Nb5MnIr4 (P4/mmm) | HSE | formation energy -0.36 eV/atom
Co2B (dicobalt boride) (I4/mcm), pressurized to 2.5 GPa | GGA-PBEsol | volume 8.3 Å³/atom [experimental value: Co2B (I4/mcm) at ambient pressure: volume = 8.85 Å³/atom (diffraction)]
In2Ge2S7 (Fd-3m) | SevenNet-0 (machine-learned potential) | volume 20.8 Å³/atom
F (elemental fluorine) (I4/mmm) | r²SCAN | density of states within about 0.2 eV of the Fermi level 0.531 states/eV per atom | mean Fermi velocity 7.006 10⁵ m/s